Formula; Symmetry; System; Functional; Remark; Volume [Å^3/atom]; experiment
TiSn3S4Se4; Pm; -1.5% uniaxial strain along [010]; rev-vdW-DF2; -; 23.9; -
Cd₂Pb₃S₃Se₂; R3̄m, no. 166; -; WC; -; 24.3; -
LuBiH2O2S2; Pm; -; HSE06 hybrid DFT; -; 16.2; -
PbHgS₂; P4/mmm, no. 123; -; r2SCAN meta-GGA; -; 24.7; -
CSe₂; Cmce, no. 64; -; DFT-LDA; doubtful: it relaxed to a cell whose proportions differ from the given one's by over 8%; 24.5; -
BaLuLiS₂Te; Cmcm, no. 63; -; r2SCAN meta-GGA; -; 27.2; -
cubic perovskite SrFeO₃; Pm3̄m, no. 221; (111) plane strained biaxially by -1%; r2SCAN meta-GGA; -; 11.1; -
Heusler Ni₂CuSn; -; under 4 GPa; rSCAN; -; 12.7; Ni2CuSn (Fm-3m) at ambient pressure: volume = 13.05 Å³/atom (diffraction)
rock-salt LuBi; Fm-3m; -; WC; -; 28.9; -
N; Pa3̄, no. 205; -; DFT-LDA; -; 17.6; -
TiTa₂C; Cmmm, no. 65; -; MACE-MPA-0 (machine-learned potential); -; 15.1; -
GaAsO₄; C222₁, no. 20; -; r2SCAN meta-GGA; -; 14.8; GaAsO4 (P3121): volume = 13.63 Å³/atom (293 K, diffraction)
Ru₃Ni₅; Cmmm, no. 65; -; DFT (PBEsol); -; 11.5; -
GeBrF₃; Cmc2₁, no. 36; under 3 GPa; r²SCAN+rVV10; -; 16.5; -
Pb7SnS6Se2; C2/m; -0.5% biaxial strain in the (100) plane; r2SCAN meta-GGA; -; 27.0; -
BaCa₃Rh₆Cu₂; R3m, no. 160; uniaxially strained by -3.6% along [0001]; r2SCAN meta-GGA; -; 17.6; -